O5 Pb2 Sc2 [C2/m] / LDA / hole effective mass (harmonic mean over directions): 1.418 mₑ
Al6 As3 Ga1 P4 [R3m], biaxial ε_∥ = -0.8%, (0001) plane / PBEsol / hole effective mass (harmonic mean over directions): 0.287 mₑ / energy difference ΔE with respect to the unstrained lattice: 1.570 meV per atom / average in-plane stress (tensile positive): -1.441 GPa
La2CCl2 [P-3m1] / r2SCAN+SOC / hole effective mass (harmonic mean over directions): 2.116 mₑ
CsGaTe2 [Ama2], +0.75% shear strain between [100] and [001] / optB88-vdW / hole effective mass (harmonic mean over directions): 0.929 mₑ
Ca1 Cu2 Ge1 Te4 [I4̄2m] / r2SCAN-L (remark: doubtful) / hole effective mass (harmonic mean over directions): 0.562 mₑ
Br1 Cl1 Ge1 [C2/m], pressure: 4 GPa / GAM / hole effective mass (harmonic mean over directions): 0.981 mₑ
Cl1 Ga1 S1 [Amm2], biaxial ε_∥ = +0.75%, (001) plane / rev-vdW-DF2 / hole effective mass (harmonic mean over directions): 1.706 mₑ / energy difference ΔE with respect to the unstrained lattice: 0.346 meV per atom / average in-plane stress (tensile positive): 0.522 GPa
Bi2 Cl8 S2 Zn3 [C2/m] / rev-vdW-DF2+U / hole effective mass (harmonic mean over directions): 1.549 mₑ
copper(I) dicyanamide [Pnma], biaxial ε_∥ = -2%, (001) plane / PBEsol (remark: doubtful) / hole effective mass (harmonic mean over directions): 1.170 mₑ
Zn4SSe2Te [Pmm2], at 2 GPa / PBEsol (remark: doubtful) / hole effective mass (harmonic mean over directions): 0.421 mₑ
C5 Fe1 Se5 [C2/c], biaxial ε_∥ = +1%, (100) plane / r2SCAN+rVV10 / hole effective mass (harmonic mean over directions): 1.177 mₑ
Cd1 Li2 S1 Te1 [P3m1], biaxial ε_∥ = +3%, (0001) plane / PBEsol / hole effective mass (harmonic mean over directions): 0.448 mₑ / energy difference ΔE with respect to the unstrained lattice: 8.215 meV per atom / average in-plane stress (tensile positive): 1.956 GPa
magnesium orthogermanate [C2/m] / mTASK (remark: doubtful) / hole effective mass (harmonic mean over directions): 4.104 mₑ
tribromofluoromethane [Pnma], pressure: 3 GPa / GLLB-SC / hole effective mass (harmonic mean over directions): 2.262 mₑ
C4H4O2 [P21] / SOGGA11 (remark: doubtful) / hole effective mass (harmonic mean over directions): 3.401 mₑ
C₆H₁₈BGaO [P2₁/c], pressure: 1 GPa / optB88-vdW / hole effective mass (harmonic mean over directions): 3.767 mₑ
Cd1 Pb6 Te7 [I4/mmm] / r²SCAN / hole effective mass (harmonic mean over directions): 0.224 mₑ
C4Cl6 [C2/m] / rVV10 / hole effective mass (harmonic mean over directions): 1.894 mₑ
I2 O1 Se1 [Pmmn] / rev-vdW-DF2 (remark: doubtful) / hole effective mass (harmonic mean over directions): 2.277 mₑ
Cs1 La1 Se2 [R3̄m] / r²SCAN / hole effective mass (harmonic mean over directions): 0.694 mₑ / Hill shear modulus: 18.92 GPa / VRH Young's modulus: 47.79 GPa / C11: 62.13 GPa / C12: 19.25 GPa
BaSrZr2O6 [Pmm2] / PBEsol (remark: doubtful) / hole effective mass (harmonic mean over directions): 1.381 mₑ
SnSbF5 [P1] / vdW-DF-C09 (remark: doubtful) / hole effective mass (harmonic mean over directions): 3.687 mₑ
Pb3 S1 Te3 Zn1 [R3m], at the lattice parameters of Cd₃ZnSTe₃ / r²SCAN (remark: doubtful: a control may not isolate what it is meant to, or may not be quite as described) / hole effective mass (harmonic mean over directions): 0.794 mₑ / median optical transition energy: 2.384 eV
3R-cuprous aluminate, +1% axial strain in the [0001] direction / LAK (remark: doubtful) / hole effective mass (harmonic mean over directions): 2.442 mₑ; vs experiment: unstrained CuAlO2 (delafossite 3R, R-3m): hole mass 0.6 m_e (single crystal, in the basal plane, 300 K, ARPES)